{"formula": "Be35MoSe36", "sg": "Cm, #8", "xc": "r2SCAN", "remark": "the magnetic order is undecided", "magnetic moment per atom [μB per atom]": 0.03}
{"formula": "KLa5Se8", "sg": "I-4, #82", "xc": "r2SCAN+rVV10", "atomic volume [Å³ per atom]": 27.1}
{"formula": "Ag2GeS3", "sg": "Cc, #9", "xc": "r2SCAN+rVV10", "incompressibility [GPa]": 43}
{"formula": "1T-TiSeS", "sg": "P3m1, #156", "xc": "r2SCAN+D4", "atomic volume [Å³ per atom]": 20.9}
{"formula": "RbTbS2", "sg": "R-3m, #166", "xc": "HSE06", "remark": "4f levels left out", "calculated VBM–CBM gap [eV]": 3.18}
{"formula": "Sm8Pd7TlSb16", "sg": "I-4m2", "xc": "r2SCAN", "density [g/cm3]": 8.69, "energy relative to competing phases [meV atom⁻¹]": 69, "DOS at the Fermi level [per eV per atom]": 0.51}
{"formula": "Tl4ThTe4", "sg": "C2/m, #12", "case": "point defect I_Te", "xc": "derived from HSE06, and from a hydrogen-like model (on r2SCAN's band mass), and from the study of a defect (r2SCAN, against HSE06's band edges)", "formation energy of the ionized donor at the CBM [eV]": 1.31}
{"formula": "MgCu2-type ZrFe2", "case": "face: (1 1 1), rich: Fe", "xc": "r2SCAN", "surface energy of the most stable (111) termination in the Fe-rich limit [J m⁻²]": 2.29, "Φ of the (111) surface (lowest-energy termination, Fe-rich limit) [eV]": 3.68}
{"formula": "TiBe4", "sg": "I4/mmm, #139", "case": "(211)-oriented surface", "xc": "r2SCAN", "electron work function [eV]": 3.98}
{"formula": "Zn8HfGe7Te8O48", "sg": "P312, #149", "xc": "r2SCANh", "atomic volume [Å³ per atom]": 10.8}
{"formula": "Zn3P2S8", "sg": "I-4m2", "xc": "r2SCAN", "atomic volume [Å³ per atom]": 22.7, "experiment": "Zn3P2S8 (P-4n2): volume 21.31 Å³/atom (diffraction)"}
{"formula": "SrTeO4", "sg": "Pbcn, #60", "xc": "r2SCAN+rVV10", "atomic volume [Å³ per atom]": 15.2, "experiment": "volume 15.40 Å³/atom (295 K, diffraction)"}